According to rev-vdW-DF2, Zr3SSe2Te3 (space group P3m1) (on the lattice of Pt3SSe2Te3) has a mean density of states in a window of roughly ±0.2 eV centred on EF of 0.298 states/eV per atom.

At the PET-MAD-S 1.6 (machine-learned potential) level, Ga2Al4P3Sb3 (space group P-4m2) (P-4m2 order with 22% unlike pairs) shows a bulk modulus K of 62 GPa.

According to revTPSS, Pb2Cd2SnSe5 (space group P-1) (at 4 GPa) has a harmonic mean of the directional hole effective masses of 0.335 m_e.

At the r²SCAN level, Mg2HfGeO6 (space group R3) (R3 order with 100% unlike pairs) shows a ΔE relative to the R3 ordered structure (46% unlike pairs) of -2.028 meV atom⁻¹.

At the r2SCAN+rVV10 level, MoOCl4 (space group I4) shows a V/N of 22.8 Å3/atom.

At the DD-r2SCANH level, Sr4MgS5 (space group I4/mmm) shows a computed minimum vertical band gap of 3.916 eV.

At the HSE06 level, Gd2Mn2O7 (space group C2/m) (-2.4% uniaxial strain along [100]) shows a largest on-site spin moment of 6.864 Bohr magnetons.

At the r2SCAN+D3(BJ) level, Nb2SSeTe2 (space group P3m1) shows a formation energy from the elements of -0.81 eV per atom.

According to PBEsol, Ca3Ni8In (space group R3m) (at 15 GPa) has a V/N of 12.9 Å3/atom.

According to TASK, Mg3BN3 (space group P4/mmm) (-1% biaxial strain in the (001) plane) has a median ħω of optical transitions of 9.301 eV.

At the r²SCAN level, bismuth oxytelluride (space group I4/mmm) shows a formation energy from the elements of -0.95 eV per atom.

According to r²SCAN, NiAg2Mn2O6 (space group R3) (at 2 GPa) has a largest on-site spin moment of 2.840 Bohr magnetons.

At the PET-OMAD-S (machine-learned potential) level, As4Te3 (space group R-3m) (-0.8% biaxial strain in the (0001) plane) shows a strain energy per atom of 0.802 meV atom⁻¹ and an average in-plane stress (σxx + σyy)/2 (tensile > 0) of -0.635 GPa.

According to PET-OMat-S (machine-learned potential), Ca2NiZn2 (space group Immm) has a V/N of 21.6 Å3/atom.

According to GAM, Sn3Ge (space group I-42d) (on the lattice of Sn3Pb) has a mean density of states in a window of roughly ±0.2 eV centred on EF of 0.643 states/eV per atom.

At the DD-r2SCANH level, thoreaulite (Ta2SnO6) (+1% uniaxial strain along [010]) shows a computed minimum vertical band gap of 3.638 eV.

At the r²SCAN level, Pd8Te (space group I4/mmm) (+2.25% uniaxial strain along [110]) shows a mean density of states in a window of roughly ±0.2 eV centred on EF of 0.981 states/eV per atom, a strain energy per atom of 0.421 meV atom⁻¹ and a σ (uniaxial, tension positive) of 0.605 GPa.

At the r²SCAN level, kesterite copper zinc germanium sulfide shows an electron band mass of 0.18 m_e.

At the r²SCAN level, Mn2CoPt2Cu3 (space group Amm2) shows a magnetic moment per atom of 1.33 Bohr magnetons per atom.

According to WC, thallium bismuth sulfide (space group R3m) has a V/N of 26.3 Å3/atom. Measurements on TlBiS2 (R-3m) find a volume of 26.59 Å³/atom (295 K, diffraction).

According to r²SCAN, IrCoNi2Al4 (space group Cm) has a V/N of 12.2 Å3/atom.

At the r²SCAN level, Fe3Ga2Si4 (space group Cmcm) shows a computed E_gap of 0.00 eV.

At the PBEsol level, NaAg3HfTe4 (space group P-43m) shows a V/N of 31.2 Å3/atom.

According to PBEsol, Mn6Al2O (space group P-3m1) has a formation energy from the elements of -0.29 eV per atom.

At the M06-SX level, Fr2PtH4 (space group I4/mmm) shows a computed minimum vertical band gap of 3.566 eV.

According to PET-OMAD-S (machine-learned potential), Sc3Rh2Pt (space group P4/mmm) has an elastic stiffness c44 of 59.05 GPa, a νH of 0.371, an aggregate compressional wave velocity VP of 4.623 km/s, a transverse elastic wave velocity in the polycrystal of 2.091 km/s and an elastic Debye temperature θD of 275.6 K.

According to PBEsol, CrCoNi2 (space group C222) (on the lattice of CrRhNi2) has an average nearest-neighbour interatomic distance of 2.519 Å and a mean bond length between the Co site and its 12 nearest neighbours of 2.534 Å.

At the PBEsol level, ScRuIn5 (space group P4/mmm) shows a V/N of 21.4 Å3/atom.

At the WC level, Al2Cu (space group P-3m1) shows a computed E_gap of 0.00 eV. Measurements on Al2Cu (Al2Cu type, I4/mcm) find a band gap of 0 eV (a metal, no gap).

According to TM, Ni3PO7 (space group R3m) (remark: not the ground state; doubtful: it includes the strain energy of another functional's geometry) has a formation energy from the elements of -1.08 eV per atom.

At the MGGAC level, K2TlPO4 (space group Imm2) shows a strong-absorption edge at α = 10 × 10⁴ cm⁻¹ of 4.745 eV, a R(589 nm) of 7.566 %, a refractive index n (λ = 589 nm) of 1.759, an imaginary part of the refractive index at 589 nm of 0.000, a refractive index n (λ = 193 nm) of 1.784 and an imaginary part of the refractive index at 193 nm of 0.829.

At the PET-OMAD-S (machine-learned potential) level, Pt4In3Ga (space group I4/mmm) shows a formation energy from the elements of -0.39 eV per atom.